Calculated properties

compound	symmetry	system	method	remark	calculated band gap Eg [eV]	experimental value
Sn₄SeTe₃	R-3m	-	GGA-PBE	-	0.00	-
B2 CsBr	-	-	GW (G0W0@PBE)	-	6.57	band gap = 7.3 eV
Al₇Te₁₀	R32	+0.5% biaxial strain in the (10-10) plane	HSE06@PBE	doubtful: the k-points may have missed a band edge, or a crossing of bands	2.20	-
GaAlO3	R32	-3.6% biaxial strain in the (11-20) plane	HSE06@PBE	-	6.19	GaAlO3 (alloy, R-3c): band gap = 6.45 eV (film, XPS energy-loss onset)
ZrSi₃O₈	C2	-	HSE06@PBE	-	6.95	-
VS₂	-	two-dimensional (2D) nanosheet, -1.5% uniaxial strain along a shortest lattice vector	GGA-PBEsol	-	0.00	-
Mo₂W₂S₇Se	Pm	-	HSEsol	-	1.26	-
Mo₄SSe₇	Cm	+1.6% biaxial strain in the (100) plane	PBE0@PBE	-	1.78	-